Calculated properties

1. Al3PAsSb [C2221], at 1.5 GPa: r²SCAN calculated band gap 1.51 eV
2. AgCu5 [P4/mmm]: GGA-PBEsol C33 172.6 GPa, C44 82.59 GPa, ħω_p (directional average) 8.484 eV, ħω_p,ab 8.459 eV, bare c-axis plasma frequency ω_p,c 8.532 eV, bulk resistivity × MFP, directional mean 7.425 10⁻¹⁶ Ω m²
3. Rh2Cu3Al3 [P-62m]: GGA-PBEsol ΔH_f -0.47 eV per atom
4. NiCu4 [I4/m], biaxially strained by -1.2% in the (001) plane: PET-OMAD-S (machine-learned potential) elastic strain energy 1.623 meV per atom, mean in-plane normal stress in the tension-positive convention -2.041 GPa
5. Cu2Sb-type MnAlGe [P4/nmm], -1% biaxial strain in the (110) plane: LDA cell volume per atom 13.7 Å³ per atom [observed: unstrained MnAlGe (P4/nmm): volume 15.15 Å³/atom (diffraction)]
6. Cu4AgIn [C2/m], using the Au4AgIn cell parameters: GGA-PBEsol (remark: without LO-TO splitting) highest phonon wavenumber at q = 0 (without LO–TO splitting) 126 cm-1
7. Cd2HfSnO6 [R3]: r²SCAN (remark: without LO-TO splitting) highest phonon wavenumber at q = 0 (without LO–TO splitting) 748 cm-1
8. CdZn2Ga [P4/mmm]: HSE calculated band gap 0.00 eV
9. ScTaO4 [P21/c]: GGA-PBEsol n_∞ (orientational average) 2.324
10. RuRh2Zn [I-4m2]: GGA-PBEsol average DOS within approximately ±0.2 eV of the Fermi level 0.992 states/eV per atom, avg. Fermi velocity v_F 3.371 10⁵ m/s, VRH shear modulus G 101.9 GPa, polycrystalline Young's modulus (Hill) 269.6 GPa, C11 349.7 GPa, C12 216.5 GPa
11. PtGaAgZn [P4mm]: HSE03+SOC (remark: doubtful) avg. Fermi velocity v_F 9.560 10⁵ m/s
12. Hf2VIrO8 [Cmm2]: GGA-PBEsol bulk modulus K 238 GPa
13. SrAg2GaS4 [I-42m]: HISS calculated band gap 0.00 eV
14. Hg5SSeTe3 [R3m], uniaxially strained by -1% along [0001]: r²SCAN (remark: without LO-TO splitting) highest phonon wavenumber at q = 0 (without LO–TO splitting) 242 cm-1
15. TiO2-II [Pbcn]: r²SCAN lowest zone-center optical phonon frequency (negative if imaginary) 147.6 cm-1, relative permittivity ε_r (electronic contribution, averaged over directions) 6.692, n_∞ (orientational average) 2.587 [observed: TiO2 (anatase, I41/amd): refractive index 2.6 (at 589 nm, single value); TiO2 (rutile, P42/mnm): electronic permittivity 7.33 (low temperature)]
16. MgY2SiO6 [I4/m]: GGA-PBEsol cell volume per atom 10.1 Å³ per atom